* SrClI [C2/m]: DSH calculated smallest direct gap 6.775 eV
* Ti2BaO5 [C2/m, No. 12]: HSE calculated band gap 3.35 eV [experimental value: Ti2BaO5 (C2): band gap 3.4 eV (single crystal, optical absorption edge)]
* C6H4IN3 [Fdd2]: DFT-LDA hole mass (harmonic mean over directions) 2.018 m_e
* CdCu4Ti [F-43m, No. 216]: r2SCAN-L volume 13.8 Å³ per atom
* ZnCuCaGe2 [I-4m2, No. 119]: HSE12 (remark: without LO-TO splitting) highest zone-center phonon frequency 261 cm⁻¹
* TiZrN2 [Cm, No. 8]: r2SCAN+D3(BJ)-ATM density of states within about 0.4 eV of the Fermi level 0.388 states/eV per atom, energy relative to the C2 order -7.655 meV/atom
* Li2ReCl6 [P-31m]: DFT-LDA (remark: not the ground state; doubtful: it includes the strain energy of another functional's geometry) formation energy -1.33 eV per atom
* CuNi3 [Pmm2, No. 25]: PET-OMat-S (machine-learned potential) volume 11.0 Å³ per atom
* VGaO4 [Pnc2, No. 30]: GGA-PBEsol (remark: without LO-TO splitting) highest zone-center phonon frequency 861 cm⁻¹
* Ga3PdAgRhY3 [P-6, No. 174], -0.75% uniaxial strain along [11-20]: CHGNet 0.3.0 (machine-learned potential) volume 20.4 Å³ per atom
* Ni5Pt4 [I4/mmm, No. 139], +1.6% biaxial strain in the (001) plane: BEEF-vdW net magnetic moment 0.52 μB per atom
* BiSn4Au2Ni6Sb [P1, No. 1]: HSE density of states within about 0.4 eV of the Fermi level 0.346 states/eV per atom
* SnGa3Zn4Sr2 [P-4m2, No. 115]: PET-OMat-S (machine-learned potential) volume 22.0 Å³ per atom
* BaNaP [F-43m, No. 216]: GGA-PBEsol mean electron effective mass 0.23 electron masses
* Al4CuCo2 [C2/m, No. 12]: HSE12s density of states within about 0.2 eV of the Fermi level 0.257 states/eV per atom, spin polarisation near the Fermi level -17.34 %, largest spin moment on one atom 1.796 μB
* In2B2As3Bi [Fmm2, No. 42]: HSE (remark: doubtful: it includes the strain energy of another functional's geometry) formation energy 0.27 eV per atom
* Ga4CuIr3La2 [P-4m2, No. 115], +2% biaxial strain in the (110) plane: PET-OMAD-S (machine-learned potential) energy relative to the unstrained cell 2.541 meV/atom, mean in-plane stress, positive in tension 1.281 GPa
* Al6Ga2Fe [P-62m, No. 189], spins 120° spiral: GGA-PBEsol density of states within about 0.4 eV of the Fermi level 0.339 states/eV per atom, largest spin moment on one atom 0.441 μB, energy relative to the parallel start -3.530 meV per Fe atom
* CdZnSr4Si4O2S12 [P-4, No. 81]: GGA-PBEsol formation energy -1.53 eV per atom
* SnNi2Rh [P4/mmm, No. 123]: PBEsol+SOC net magnetic moment 0.11 μB per atom
* HgZnAg2Pd4 [P4/mmm, No. 123]: PET-MAD-S 1.6 (machine-learned potential) bulk modulus 124 GPa
* Al2CoRu [P4/mmm, No. 123], on the lattice of FeCoAl2: WC net magnetic moment 0.00 μB per atom
* In4Al3N7 [R3m]: HSE volume 10.6 Å³ per atom
* AgGaO2 [Pna21], -0.5% biaxial strain in the (100) plane: TM (remark: doubtful) hole mass (harmonic mean over directions) 5.833 m_e
* CdZn7Pt [Fmm2, No. 42]: r2SCAN+rVV10 calculated band gap 0.00 eV
* LaGeNbO6 [P-31c, No. 163]: SevenNet-l3i5 (machine-learned potential) shear modulus (Hill average) 51.76 GPa, Young's modulus (Hill average) 137.7 GPa, elastic constant C11 243.0 GPa, elastic constant C12 120.6 GPa, elastic constant C13 89.99 GPa, elastic constant C33 165.9 GPa
* D019 GaFe3 [P63/mmc, No. 194], spins up-up-down: GGA-PBEsol (remark: doubtful) net magnetic moment 0.25 μB per atom
* Co4Ag3Al [Cm], spins ferromagnetic: GGA-PBEsol density of states within about 0.2 eV of the Fermi level 0.973 states/eV per atom, spin polarisation near the Fermi level -62.37 %, largest spin moment on one atom 1.622 μB
* Bi4Pt4Ti3 [I-42m, No. 121], +1% biaxial strain in the (100) plane: PET-OMAD-S (machine-learned potential) volume 22.7 Å³ per atom
* Pd2NiSn [P4/nmm]: HSE12 density of states within about 0.2 eV of the Fermi level 0.241 states/eV per atom
* Si4AsN3O2 [P1], P1 order with 42% unlike pairs: HSE12 (remark: doubtful: it includes the strain energy of another functional's geometry) energy relative to the P1 order with 54% unlike pairs -24.12 meV/atom
* MnFeIn [Pnma]: GGA-PBEsol density of states within about 0.4 eV of the Fermi level 0.677 states/eV per atom, spin polarisation near the Fermi level -31.65 %, largest spin moment on one atom 3.171 μB